First-principles data

1. Zr3GeO8 (No. 121): r2SCAN lattice constant a 5.015 Å, c-axis lattice parameter 10.49 Å, D_calc 5.968 g cm⁻³, average nearest-neighbour interatomic distance 1.944 Å, distance from oxygen to the closest atom in its first coordination shell 1.776 Å, first-shell O bond distance (max.) 2.179 Å [lab value: a = 5.005, c = 10.55 Å (neutron diffraction)]
2. VNi2Ag (P4/mmm): RPA@r2SCAN ΔH_f 0.02 eV/atom
3. tetradymite-type Sb2SeTe2, under +6.75% shear between [1-100] and [0001]: GW (G0W0@HSE06) computed minimum vertical band gap 0.354 eV [lab value: unstrained Sb2SeTe2 (R-3m): band gap = 0.34 eV (296 K, optical transmission)]
4. ordered IrGa0.5Al0.5 (No. 123): SG4 lowest zone-center optical phonon frequency (negative if imaginary) 94.15 cm-1
5. Cs2CuInCl6 (No. 225): MS2 average DOS within approximately ±0.2 eV of the Fermi level 0.207 states/eV per atom
6. calcium trisulfide (CaS3) (No. 41): PBEsol+D3(BJ) harmonic mean of the directional hole effective masses 0.557 mₑ
7. MnWV4 (No. 119): r2SCAN magnetization M 0.30 μB/atom
8. CuZr3N4 (No. 139): PBEsol K_0 241 GPa
9. CsKPbF6 (No. 149): SevenNet-l3i5 (machine-learned potential) (remark: without LO-TO splitting) highest Γ-point phonon frequency 445 cm-1
10. hcp cobalt (No. 194): AM05 (remark: doubtful) mean magnitude of the group velocity on the Fermi surface 3.531 10⁵ m/s
11. ScBa2TaO6 (Amm2): r2SCAN ΔH_f -3.48 eV/atom
12. Mg2Si (Fm-3m), +2% biaxial strain in the (001) plane: r2SCAN energy relative to the unstrained structure 7.338 meV per atom, mean in-plane stress σ_∥ (positive = tensile) 2.695 GPa
13. Hf2CN4 (P-3m1): PET-MAD-S 1.6 (machine-learned potential) ΔH_f -1.33 eV/atom
14. BeAg2I3Br (No. 8): rSCAN electron effective mass 0.27 mₑ
15. La3Y3In2GaGe3 (No. 5): SCAN+rVV10 (remark: doubtful: it includes the strain energy of another functional's geometry) ΔH_f -0.82 eV/atom
16. W2VSi6 (Fmmm): r2SCAN D_calc 8.232 g cm⁻³, average nearest-neighbour interatomic distance 2.574 Å, lattice constant a 4.504 Å, b 7.790 Å, c-axis lattice parameter 13.50 Å, average distance from the V site to its 10 nearest neighbors 2.585 Å